Calculated properties

Formula & Space group & Case & Theory & Atomic volume [Å^3/atom] & measured \\
\hline
trigonal Mg$_{2}$PbZn$_{3}$Te$_{6}$ & P3m1 & - & PET-MAD-S 1.6 (machine-learned potential) & 33 & - \\
orthorhombic K$_{4}$Ag$_{2}$AsBi & Amm2 & - & PBEsol & 32 & - \\
orthorhombic MgPbZr$_{2}$S$_{6}$ & Pmm2 & -0.5% (100) biaxial strain & PBEsol & 27 & - \\
tetragonal NaC & I4$_{1}$/acd & +2.25% (001) biaxial strain & PBE & 19 & unstrained NaC (I41/acd): volume 17.13 Å³/atom (diffraction) \\